First-principles data

compound	space group	case	theory	remark	result	experiment
ordered Sn0.5Ge1.5O3	R3, No. 146	P = 1.5 GPa	r²SCAN+rVV10	-	frequency of the lowest Γ-point optical mode (negative values denote imaginary frequencies) 132.9 cm⁻¹	-
LiInO2	R-3m, No. 166	-	CAM-B3LYP	-	theoretical E_g^dir 7.305 eV	-
ordered Hf0.5Zr0.5SnO4	Immm, No. 71	-	DFT (PBEsol)	-	formation energy -2.60 eV per atom	-
Na2SrI4	C2/m, No. 12	-	r2SCAN meta-GGA	-	theoretical density 3.737 g/cm3; average nearest-neighbor distance 3.157 angstrom; cell parameter a 16.78 angstrom; b 4.734 angstrom; cell parameter along the c axis 7.920 angstrom; β (conventional cell) 115.0 deg	-
InSe	C2/m, No. 12	-0.75% (100) biaxial strain	r²SCAN+D3(BJ)	doubtful: it relaxed to a cell whose proportions differ from the given one's by over 8%	theoretical band-gap energy 1.28 eV	unstrained InSe (phase not stated): band gap = 1.32 eV (0 K)
MgScAu2Si2	P-6m2, No. 187	-	DFT (PBEsol)	-	frequency of the lowest Γ-point optical mode (negative values denote imaginary frequencies) 78.50 cm⁻¹	-
ordered AlAs0.25Sb0.75	P3m1, No. 156	-	SCAN	doubtful: it includes the strain energy of another functional's geometry	formation energy -0.28 eV per atom	-
PdCu3	P63/mmc, No. 194	-	r2SCAN meta-GGA	-	formation energy -0.10 eV per atom	-
Cs2TlInTe2	Pm, No. 6	-	HSE06 hybrid DFT	-	theoretical band-gap energy 1.64 eV	-
V2Pt3Zn	P4/mmm, No. 123	-	PBEsol+DMFT	-	long-time d-shell moment in the paramagnet (maximum over sites) 0.394 Bohr magnetons; max. d-shell μ_inst 1.952 Bohr magnetons; QP mass enhancement 1.365	-
Co2C	Pnnm	-1.2% uniaxial strain along [100]	r2SCAN meta-GGA	-	N(E) within ~0.2 eV of E_F 0.862 states/eV per atom; energy difference ΔE with respect to the unstrained lattice 0.933 meV/atom; uniaxial stress (tension positive) -2.801 GPa	-
Cd2MgHg2ZnS6	Cm, No. 8	-3% (001) biaxial strain	r2SCAN meta-GGA	without LO-TO splitting	highest optical phonon frequency at Γ 377 cm⁻¹	-
ZrCu2Zn	Fm-3m, No. 225	-	WC	-	volume per atom 14.2 A^3/atom	volume = 14.75 Å³/atom (diffraction)
SrGaAlS4	P4/nbm, No. 125	-	r2SCAN meta-GGA	-	formation energy -1.54 eV per atom	-
IrRhPt10	I4/mmm, No. 139	+1.5% (001) biaxial strain	r2SCAN meta-GGA	-	cell parameter a 3.975 angstrom; cell parameter along the c axis 23.11 angstrom; theoretical density 20.42 g/cm3; average nearest-neighbor distance 2.755 angstrom; smallest first-neighbour distance of rhodium 2.718 angstrom; longest Rh bond length in the first coordination shell 2.811 angstrom	-
Na2TiWN4	I-4, No. 82	-	MACE-MPA-0 (machine-learned potential)	-	volume per atom 15.0 A^3/atom	-
SrCa4Mg	P4/mmm	-	r2SCAN meta-GGA	-	product of resistivity and electron mean free path along the c direction 17.82 10⁻¹⁶ Ω m²	-
TaNiSi	F-43m	at 10 GPa	HSE12s	-	N(E) within ~0.2 eV of E_F 0.490 states/eV per atom; mean Fermi velocity ⟨v_F⟩ 5.310 10⁵ m/s	-
Mg4Pt2InAl	P-6m2	-	DFT (PBEsol)	-	N(E) within ~0.2 eV of E_F 0.316 states/eV per atom	-
Sb2S2Te	R-3m, No. 166	-1.5% (0001) biaxial strain	r²SCAN+D3(BJ)	-	volume per atom 26.4 A^3/atom	-
CaPtO3	Cmcm, No. 63	-	DFT-LDA	doubtful: it includes the strain energy of another functional's geometry	formation energy -1.97 eV per atom	-
La4Au2Zn5Ag	Fmm2	-	DFT (PBEsol)	-	N(E) within ~0.4 eV of E_F 0.777 states/eV per atom; Γ-point frequency of the computational cell's topmost phonon branch 181.5 cm⁻¹	-
FeMo2Mn	F-43m	-	MS2	doubtful	volume per atom 13.6 A^3/atom	-
Mg6S2Te3Se	P1	-	DFT-LDA	-	volume per atom 27.8 A^3/atom	-
YZrAl6	P-6m2, No. 187	-	HISS+SOC	-	N(E) within ~0.2 eV of E_F 0.149 states/eV per atom	-
SrAc2S2H4	I4/mmm, No. 139	-	SevenNet-0 (machine-learned potential)	-	bulk modulus B 64 GPa	-
TiAu4	I4/m	+0.75% uniaxial strain along [100]	DFT (PBEsol)	-	volume per atom 16.5 A^3/atom	-
CaTiB4	P6/mmm, No. 191	-	SevenNet-0 (machine-learned potential)	-	VRH shear modulus G 123.8 GPa; Hill-averaged Young's modulus 318.7 GPa; elastic stiffness c11 451.5 GPa; elastic stiffness c12 177.5 GPa; elastic stiffness c13 151.4 GPa; elastic stiffness c33 393.9 GPa	-
Ba2N2H	C2/c	+1% biaxial strain in the (001) plane	DFT (PBEsol)	-	volume per atom 20.1 A^3/atom	-
Cu2ZnPbO4	C2/m	on the lattice of Cu2ZnSnO4	DFT (PBEsol)	-	theoretical band-gap energy 0.00 eV	-
ordered K0.2Na0.8F	R-3m, No. 166	-	DFT (PBEsol)	-	bulk modulus B 44 GPa	-
In4BN2Sb3	R3m, No. 160	-	DFT (PBEsol)	-	formation energy 0.14 eV per atom	-